DFT results

LaZn₂GeC (Cmcm, no. 63)
functional: WC
theoretical band gap: 0.00 eV

CTe₂ (carbon ditelluride) (Pbcn, no. 60)
functional: MS2
theoretical band gap: 1.15 eV

NiPtBi₃ (P2₁/m, no. 11), -1.5% uniaxial deformation along [001]
functional: r²SCAN+rVV10
theoretical band gap: 0.00 eV

C14H12O8S4 (P-1)
functional: DD-r²SCANH
theoretical band gap: 2.77 eV

NbSn₂ (Fddd, no. 70)
functional: TM
theoretical band gap: 0.00 eV
expt.: band gap 0 eV (a metal, no gap)

BaLaAgS₃ (Cmcm, no. 63)
functional: B3LYP
theoretical band gap: 3.22 eV

C₂₀H₁₆ (P-1, no. 2), at 4.5 GPa
functional: HISS
theoretical band gap: 3.82 eV

TiOF (titanium(III) oxyfluoride) (P4₁2₁2, no. 92), lattice parameters set to VOF values
functional: OFR2
theoretical band gap: 0.00 eV

9R-ZnS (R3m)
functional: TM
remark: doubtful: the cell isn't fully relaxed
theoretical band gap: 2.34 eV
expt.: ZnS (sphalerite, F-43m): band gap 3.6 eV

SrBi₂O₆ (P-31m, no. 162), +2% uniaxial deformation along [11-20]
functional: PBEsol
theoretical band gap: 1.17 eV
expt.: unstrained SrBi2O6 (PbSb2O6 type, P-31m): band gap 1.93 eV

K₂MoOCl₅ (potassium oxopentachloromolybdate(V)) (I4mm, no. 107), -2% uniaxial deformation along [100]
functional: revTPSS
theoretical band gap: 0.82 eV

LaMn7O12 (Im-3)
functional: PBEsol+DMFT
theoretical band gap: 0.00 eV

Ti₂CrRu (Fm-3m, no. 225)
functional: TM
theoretical band gap: 0.00 eV

C₁₄H₈Se₂ (P2₁/c, no. 14)
functional: HSE06+D3(BJ)
theoretical band gap: 3.14 eV

BaIn₂ (Imma, no. 74)
functional: PBEsol
theoretical band gap: 0.00 eV

LiMnC₂O₆ (R-3, no. 148)
functional: WC
theoretical band gap: 0.00 eV

Bi₂In₂Sb₂S₉ (C2/m, no. 12)
functional: LDA
theoretical band gap: 0.53 eV

HfSeTe (P21/m)
functional: HSE03
theoretical band gap: 0.15 eV

CrGa₃ (I4/mmm, no. 139)
functional: r²SCAN+rVV10
remark: not the ground state
theoretical band gap: 0.00 eV

Sn₅Se₅S (Cm, no. 8)
functional: HSE06
theoretical band gap: 0.00 eV

C₂₄H₁₂B₂N₄S₄ (P-1, no. 2), at 0.5 GPa
functional: HSE06+D3(BJ)
theoretical band gap: 1.27 eV

SrGaSiH (P3m1, no. 156), -2.4% isotropic strain within the (10-10) plane
functional: evGW0@r²SCAN
theoretical band gap: 0.93 eV

Ga₂AlB₂N₅ (R3m, no. 160), at 9 GPa
functional: sX-LDA
theoretical band gap: 3.65 eV

AgAl2S3I (Cm)
functional: DD-RSH-CAM
theoretical band gap: 3.60 eV